scandium aluminate (C2/m), +1.6% (001) biaxial strain
functional: MACE-MPA-0 (machine-learned potential)
volume: 11.8 Å³/atom
lab value: unstrained ScAlO3 (Pnma): volume 9.30 Å³/atom (283 K, diffraction)

HfSiC2 (Cm)
functional: DFT (LDA)
volume: 11.7 Å³/atom

Ag8S (Immm), relaxed from Immm
functional: DFT-PBEsol
volume: 18.4 Å³/atom

ordered Si2.75Ge0.25N4 (P1), uniaxial [001] strain of +1%
functional: GFN1-xTB (tight binding)
volume: 11.6 Å³/atom

γ-TiAl (P4/mmm), at 6 GPa
functional: DFT-PBEsol
volume: 15.1 Å³/atom

BiSbSeTe2 (Cm)
functional: PET-OMat-S+D3(BJ) (machine-learned potential)
volume: 30.6 Å³/atom

ordered ZnIn0.5Al1.5O4 (Cm)
functional: PBEsol+D3(BJ)
volume: 10.4 Å³/atom

Pb3S2Se (P-3m1), uniaxial [11-20] strain of +1.5%
functional: MACE-MPA-0 (machine-learned potential)
volume: 28.4 Å³/atom

Pb7Ge3Sn4 (R3m), at 1.5 GPa
functional: DFT (LDA)
volume: 31.5 Å³/atom

IrMoO4 (Cmmm), at 15 GPa
functional: PET-OMat-S (machine-learned potential)
remark: not the ground state
volume: 10.8 Å³/atom

barium chloride (Pnma), -1.5% (100) biaxial strain
functional: DFT-PBEsol
volume: 27.8 Å³/atom
lab value: unstrained BaCl2 (Pnma): volume 29.24 Å³/atom (diffraction)

Nb2CSi (R-3m)
functional: DFT-PBE
volume: 14.4 Å³/atom

TiGe (Fm-3m)
functional: DFT-PBEsol
volume: 16.8 Å³/atom

ZnIn2GeO6 (P-6m2)
functional: DFT (LDA)
volume: 11.6 Å³/atom

NbVSi2 (Immm)
functional: vdW-DF-cx
volume: 14.3 Å³/atom

cubic germanium telluride (Fm-3m)
functional: DFT (r2SCAN)
volume: 26.4 Å³/atom
lab value: volume 27.27 Å³/atom (diffraction)